First-principles data

According to PBEsol, YSc₅GaN₇ (Cm, No. 8) has a lattice constant a of 10.55 Å, a lattice constant b of 3.179 Å, a lattice constant c of 9.645 Å, a density of 4.979 g/cm³, a mean distance to the nearest neighbour of 2.187 Å and a β of the conventional cell of 96.75 °.
At the LDA level, ScTaO4 (P-4m2) shows a lattice constant a of 3.447 Å, a lattice constant c of 5.073 Å and a density of 7.985 g/cm³.
At the PBEsol level, a sheet of SnGeSSe (+1% uniaxial strain along a shortest lattice vector) shows a lattice constant a of 3.996 Å, a lattice constant b of 4.138 Å, a mean distance to the nearest neighbour of 2.533 Å, a height between the outermost atoms of 8.106 Å, a shortest distance from Ge to its first shell of neighbours of 2.389 Å and a longest distance from Ge to its first shell of neighbours of 2.654 Å.
At the rev-vdW-DF2 level, HfMoS₂Te₂ (P3m1, No. 156) (-1.6% (0001) biaxial strain) shows a lattice constant a of 3.436 Å, a lattice constant c of 13.38 Å, a density of 7.204 g/cm³, a mean distance to the nearest neighbour of 2.588 Å, a shortest distance from Hf to its first shell of neighbours of 2.485 Å and a longest distance from Hf to its first shell of neighbours of 2.485 Å.
According to PBEsol, GaAl₃O₆ (R3̄, No. 148) has a lattice constant a of 4.848 Å, a lattice constant c of 13.91 Å, a density of 4.342 g/cm³, a mean distance to the nearest neighbour of 1.866 Å, a shortest distance from Al to its first shell of neighbours of 1.842 Å and a longest distance from Al to its first shell of neighbours of 2.007 Å.
According to PBEsol, HfZrO4 (P21) (+2.4% biaxial strain in the (001) plane) has a lattice constant a of 5.155 Å, a lattice constant b of 5.177 Å, a lattice constant c of 5.155 Å, a density of 8.056 g/cm³, a mean distance to the nearest neighbour of 2.089 Å and a shortest distance from Hf to its first shell of neighbours of 2.061 Å.
At the PBEsol level, MgZnW₂O₈ (P2, No. 3) (+0.5% strain applied along the [001] axis) shows a lattice constant a of 4.675 Å, a lattice constant b of 5.690 Å, a lattice constant c of 4.955 Å, a density of 7.375 g/cm³, a mean distance to the nearest neighbour of 1.882 Å and a shortest distance from Mg to its first shell of neighbours of 2.068 Å.
At the PBEsol level, TiSn₂GeO₈ (P1̄, No. 2) shows a lattice constant a of 4.674 Å, a lattice constant b of 5.528 Å, a lattice constant c of 5.546 Å, a density of 6.098 g/cm³ and a mean distance to the nearest neighbour of 1.939 Å.
According to PBE, GeAs₂S₂Te₂ (Imm2, No. 44) has a lattice constant a of 5.441 Å, a lattice constant b of 5.663 Å, a lattice constant c of 12.47 Å, a density of 4.684 g/cm³ and a mean distance to the nearest neighbour of 2.478 Å.
According to r²SCAN, CuBiTe₂ (R3̄m, No. 166) has a lattice constant a of 4.245 Å, a lattice constant c of 20.69 Å, a density of 8.141 g/cm³, a mean distance to the nearest neighbour of 2.929 Å, a shortest distance from Bi to its first shell of neighbours of 3.155 Å and a longest distance from Bi to its first shell of neighbours of 3.155 Å.
According to PBEsol, BaSrTi2O6 (Pmm2) has a lattice constant a of 3.935 Å, a lattice constant b of 7.865 Å, a lattice constant c of 3.971 Å, a density of 5.630 g/cm³ and a mean distance to the nearest neighbour of 2.084 Å.
According to PBE+D3(BJ), VW2NbS8 (P3m1) has a lattice constant a of 3.187 Å, a lattice constant c of 23.84 Å, a density of 6.082 g/cm³, a mean distance to the nearest neighbour of 2.405 Å, a shortest distance from V to its first shell of neighbours of 2.353 Å and a longest distance from V to its first shell of neighbours of 2.357 Å.
According to PBE, SnSi₄Ge₅ (Imm2, No. 44) has a lattice constant a of 4.036 Å, a lattice constant b of 20.20 Å, a lattice constant c of 5.712 Å, a density of 4.238 g/cm³, a mean distance to the nearest neighbour of 2.442 Å and a shortest distance from Si to its first shell of neighbours of 2.419 Å.
According to r²SCAN, HfZr₃O₈ (R3̄m, No. 166) has a lattice constant a of 3.590 Å, a lattice constant c of 35.17 Å, a density of 7.360 g/cm³ and a mean distance to the nearest neighbour of 2.191 Å.
At the PBE level, Cr₆Ga₂Al₃ (P6₃mc, No. 186) shows a lattice constant a of 8.421 Å and a lattice constant c of 5.095 Å.
At the PBE level, MnFePd3Ni3 (P-4m2) (+1% uniaxial strain along [110]) shows a lattice constant a of 3.750 Å, a lattice constant c of 7.503 Å, a density of 9.538 g/cm³, a mean distance to the nearest neighbour of 2.624 Å, a shortest distance from Ni to its first shell of neighbours of 2.614 Å and a longest distance from Ni to its first shell of neighbours of 2.677 Å.
At the PBE+D3(BJ) level, HfZrBr₃Cl₃ (P31m, No. 157) (P = 1.5 GPa) shows a lattice constant a of 6.352 Å, a lattice constant c of 6.015 Å, a density of 4.865 g/cm³, a mean distance to the nearest neighbour of 2.566 Å, a shortest distance from Hf to its first shell of neighbours of 2.508 Å and a longest distance from Hf to its first shell of neighbours of 3.050 Å.
According to PBE, Co₃InSi₆ (R3̄m, No. 166) has a lattice constant a of 3.805 Å and a lattice constant c of 34.23 Å.
According to PBEsol, Ba₂H₃NO₆ (P6̄2m, No. 189) (+2.4% (0001) biaxial strain) has a lattice constant a of 7.057 Å, a lattice constant c of 3.704 Å, a density of 4.030 g/cm³, a mean distance to the nearest neighbour of 1.374 Å, a shortest distance from Ba to its first shell of neighbours of 2.775 Å and a longest distance from Ba to its first shell of neighbours of 3.056 Å. In the lab, unstrained Ba2H3NO6 (P-62m) shows a = 6.907, c = 3.803 Å (single crystal, single-crystal X-ray diffraction).
At the PBEsol level, Mg2Zn3O5 (R3m) shows a lattice constant a of 3.230 Å, a lattice constant c of 39.41 Å, a density of 4.543 g/cm³ and a mean distance to the nearest neighbour of 1.972 Å.
At the PBEsol level, theta-aluminium oxide (+1.2% strain applied along the [001] axis) shows a lattice constant a of 11.73 Å, a lattice constant b of 2.921 Å, a lattice constant c of 5.705 Å, a density of 3.577 g/cm³, a mean distance to the nearest neighbour of 1.794 Å and a shortest distance from Al to its first shell of neighbours of 1.763 Å. In the lab, Al2O3 (C2/m) shows a = 11.854, b = 2.904, c = 5.622 Å (neutron powder diffraction, on the paper's own axes). In the lab, unstrained Al2O3 (θ, C2/m) shows a density of 3.56 g/cm³ (293 K).
At the PBE level, In2Ga5P7 (R3m) shows a lattice constant a of 3.982 Å, a lattice constant c of 68.53 Å, a density of 4.208 g/cm³, a mean distance to the nearest neighbour of 2.404 Å, a shortest distance from Ga to its first shell of neighbours of 2.373 Å and a longest distance from Ga to its first shell of neighbours of 2.423 Å.
According to PBEsol, ZnCdGaAl₃O₈ (R3m, No. 160) (-1.5% (0001) biaxial strain) has a lattice constant a of 5.754 Å, a lattice constant c of 14.69 Å, a density of 5.398 g/cm³, a mean distance to the nearest neighbour of 1.931 Å, a shortest distance from Ga to its first shell of neighbours of 1.980 Å and a longest distance from Ga to its first shell of neighbours of 2.011 Å.
At the PBEsol level, TaAs (I41md) (-3% biaxial strain in the (110) plane) shows a lattice constant a of 3.404 Å, a lattice constant c of 11.25 Å, a density of 13.05 g/cm³, a mean distance to the nearest neighbour of 2.524 Å, a shortest distance from As to its first shell of neighbours of 2.524 Å and a longest distance from As to its first shell of neighbours of 2.622 Å. Experiment gives unstrained TaAs (I41md) a = 3.436, c = 11.644 Å.
At the PBE level, Al₄GaP₄Sb (Cm, No. 8) shows a lattice constant a of 20.77 Å, a lattice constant b of 3.992 Å, a lattice constant c of 5.630 Å, a density of 3.128 g/cm³, a mean distance to the nearest neighbour of 2.411 Å and a β of the conventional cell of 105.7 °.
At the PBE level, ZrTi2Si2Ge (Cmmm) (-0.75% uniaxial strain along [100]) shows a lattice constant a of 3.731 Å, a lattice constant b of 4.586 Å, a lattice constant c of 11.44 Å, a density of 5.359 g/cm³, a mean distance to the nearest neighbour of 2.623 Å and a shortest distance from Si to its first shell of neighbours of 2.579 Å.
According to PBEsol, Ga₂AsCl (Pmn2₁, No. 31) (+2% (001) biaxial strain) has a lattice constant a of 4.024 Å, a lattice constant b of 5.822 Å, a lattice constant c of 9.057 Å, a density of 3.910 g/cm³, a mean distance to the nearest neighbour of 2.427 Å and a shortest distance from Cl to its first shell of neighbours of 2.469 Å.
At the PBE level, TiPtNi2Si4 (Pm) (-0.8% biaxial strain in the (001) plane) shows a lattice constant a of 5.384 Å, a lattice constant b of 3.703 Å, a lattice constant c of 5.790 Å, a density of 7.058 g/cm³, a mean distance to the nearest neighbour of 2.356 Å and a shortest distance from Ni to its first shell of neighbours of 2.278 Å.
According to r²SCAN, Ru2PtNi (P3m1) (-1.5% biaxial strain in the (0001) plane) has a lattice constant a of 2.668 Å, a lattice constant c of 8.542 Å, a density of 14.38 g/cm³, a mean distance to the nearest neighbour of 2.570 Å, a shortest distance from Pt to its first shell of neighbours of 2.648 Å and a longest distance from Pt to its first shell of neighbours of 2.784 Å.
According to PBEsol, ReMoO₆ (P6/mmm, No. 191) has a lattice constant a of 7.357 Å, a lattice constant c of 7.565 Å, a density of 5.312 g/cm³, a mean distance to the nearest neighbour of 1.883 Å, a shortest distance from Re to its first shell of neighbours of 1.867 Å and a longest distance from Re to its first shell of neighbours of 1.893 Å.
At the PBEsol level, L11 PtCu (R3̄m, No. 166) (P = 12 GPa) shows a lattice constant a of 2.657 Å, a lattice constant c of 12.55 Å, a density of 16.79 g/cm³, a mean distance to the nearest neighbour of 2.594 Å, a shortest distance from Pt to its first shell of neighbours of 2.594 Å and a longest distance from Pt to its first shell of neighbours of 2.657 Å. When PtCu (hongshiite, R-3m) at ambient pressure is measured, the density is 15.63 g/cm³. When PtCu (L1_1 (rhombohedral, ordered), R-3m) at ambient pressure is measured, a = 2.7, c = 12.9 Å.
According to LDA, a sheet of MoReS₄ has a lattice constant a of 3.067 Å, a lattice constant b of 5.423 Å, a mean distance to the nearest neighbour of 2.373 Å and a height between the outermost atoms of 3.295 Å.